r²SCAN run on rhombohedral trinickel diselenide (01-12) surface (R32, no. 155), nonmagnetic calculation finished: surface energy σ = 0.6 J/m²
r²SCAN run on tetragonal Al2Fe5Si (I4/mmm, no. 139) finished: largest local moment = 2.72 Bohr magnetons, saturation magnetic polarisation Js = 0.00 T, unsigned degree of spin polarisation at EF = 0.00 %, energetic preference for ferromagnetism over the lowest-lying alternative ordering = -19 meV per magnetic atom
r²SCAN run on monoclinic NbZr4C5 (C2/m, no. 12) finished: B0 = 246 GPa
r²SCAN run on kappa-phase CoW4Hf9 finished: volume = 20 Å3/atom
r²SCAN run on tetragonal Tb5As4S (I4/m, no. 87) finished: formation energy from the elements = -2.0 eV/atom
GGA-PBEsol run on La5Sn2Bi2 (Cmce), wavelength: 633, thickness: 10 finished: ⟨σ_abs⟩/V over the 400–700 nm band for a small sphere in H₂O = 14.1 μm² per μm³, ⟨σ_abs⟩/V over the 700–1350 nm band for a small sphere in H₂O = 5.9 μm² per μm³, imaginary part of the interband dielectric function averaged over 800–2500 nm = 19.8
HSE run on trigonal CoAs2O6 (P-31m, no. 162), temperature: 300 (remark: without scattering by spins) finished: highest principal lattice thermal conductivity at room temperature from the Peierls–Boltzmann equation with the HSE06 hybrid functional = 23.49 W/m·K, direction-averaged LTC in the isotopically pure limit at room temperature (phonon BTE at the HSE06 level) = 19.25 W/m·K, aa component of the lattice thermal conductivity tensor at room temperature (phonon Boltzmann equation, DFT-HSE06) = 23.49 W/m·K, κL along b at room temperature (BTE, HSE06) = 23.49 W/m·K, HSE06 κph(300 K) along the crystallographic c axis from the Peierls–Boltzmann equation = 10.69 W/m·K
r²SCAN run on monoclinic PdMnO4 (P21/c, no. 14) finished: B0 = 222 GPa
HSE run on cubic yttrium gallium garnet (Y3Ga5O12) (Ia-3d, no. 230) finished: volume = 12 Å3/atom; vs experiment: volume 11.55 Å³/atom (diffraction)
DD-r2SCANH with spin-orbit coupling run on In2TeS2 (I41md) finished: DD-r2SCANH minimum direct gap minus fundamental gap = 0.00 eV
r²SCAN run on orthorhombic ZnCd2Se2S (100) surface (Cmc21, no. 36) finished: surface energy σ = 0.4 J/m²
r2SCAN, from the Fermi surface run on hexagonal Co3FeNb2 (P63/mmc, no. 194) finished: mean free-carrier plasma frequency ωpl = 1.92 eV
r²SCAN run on cubic Rh3SmC (Pm-3m, no. 221) (remark: 4f moments left out) finished: net magnetic moment μ = 0.0 μB per atom
G₀W₀@r2SCAN run on monoclinic Zr4CN (C2/m, no. 12), start: r²SCAN finished: τe at 2 eV (G₀W₀) = 4.8 fs, hot-electron inelastic mean free path at 2 eV calculated with G0W0 = 2.4 nm, τh at 2 eV (G₀W₀) = 2.3 fs, hole IMFP at 2 eV (G0W0) = 0.6 nm, hot-electron inelastic mean free path at 5 eV calculated with G0W0 = 0.5 nm
r²SCAN run on CaRhO4 (Pbcn) finished: formation energy from the elements = -1.5 eV/atom
ensemble Monte Carlo (on r2SCAN's valleys corrected by HSE06, with an input set by hand) run on tetragonal ordered Mg0.5Hg0.5GeP2 (I-4, no. 82), bands: hse06, direction: fastest, kelvin: 300, field: 100, length: 50, height: 0.28 (remark: with an input chosen by hand) finished: peak electron drift velocity = 1.76 10⁷ cm/s, field required for 90% of maximum electron velocity = 10 kV/cm, relative decrease in electron velocity between the peak-velocity field and twice that field = 17 %, electron drift velocity at 100 kV/cm = 0.84 10⁷ cm/s, mean electron energy ⟨E⟩ (F = 100 kV/cm) = 0.566 eV, electron v_avg from x = 0 to 50 nm under an applied field of 100 kV/cm = 3.97 10⁷ cm/s